Calculated properties

CdNa$_2$Se$_2$ (Ibam, #72) was studied in PET-OMat-S+D3(BJ) (machine-learned potential), where its B$_0$ equals 27 GPa.

AlGa$_5$As$_5$P (P3m1, #156) was studied in GFN1-xTB (tight binding), where its B$_0$ equals 49 GPa.

Within DFT (PBE), ZnAg (Pm$\bar{3}$m, #221) (lattice fixed to that of MnZn) is found to have a B$_0$ of 187 GPa.

Within r2SCAN+rVV10, Rh2O3(II)-type In$_2$O$_3$ is found to have a B$_0$ of 188 GPa. Experiment gives In2O3 (Ia-3) a bulk modulus of 194 GPa (powder, XRD equation of state).

ordered HgSe$_{0.4}$Te$_{0.6}$ (I$\bar{4}$m2, #119) was studied in DFT (PBE), where its B$_0$ equals 37 GPa.

CsCl-type CoHf was studied in DFT (PBE), where its B$_0$ equals 148 GPa.

Within PET-OMAD-S (machine-learned potential), Al$_3$Sc$_3$YN$_7$ (R3m, #160) is found to have a B$_0$ of 209 GPa.

ordered CdSe$_{0.5}$Te$_{0.5}$ (R3m, #160) was studied in DFT (PBEsol), where its B$_0$ equals 46 GPa.

CaLi$_2$Si (Pm$\bar{3}$m, #221) was studied in MACE-MPA-0 (machine-learned potential), where its B$_0$ equals 32 GPa.

Within PET-MAD-S 1.6 (machine-learned potential), Ga$_3$NAs$_2$ (P3m1, #156) is found to have a B$_0$ of 85 GPa.

S (P3221) was studied in r2SCAN meta-GGA (remark: doubtful: it relaxed to a cell whose proportions differ from the given one's by over 8%), where its B$_0$ equals 12 GPa. Measurements on S (Fddd) find a bulk modulus of 7.8 GPa (298 K).

SnHgS$_2$ (P4/mmm, #123) was studied in MACE-MPA-0 (machine-learned potential), where its B$_0$ equals 53 GPa.

Zr$_3$SnS$_2$Se$_6$ (Pm, #6) was studied in PET-MAD-S 1.6+D3(BJ) (machine-learned potential), where its B$_0$ equals 34 GPa.

Within DFT (PBEsol), Y$_2$O$_3$ (Pbcn, #60) is found to have a B$_0$ of 157 GPa. In the lab, Y2O3 (C-type cubic bixbyite, Ia-3) shows a bulk modulus of 147 GPa (powder, high-pressure XRD).

zinc-blende CdSe (F-43m) was studied in r2SCAN meta-GGA, where its B$_0$ equals 52 GPa. In experiments on CdSe (P63mc), the bulk modulus is 55 GPa.

Within r2SCAN meta-GGA, MnPtSb (F-43m) is found to have a B$_0$ of 119 GPa.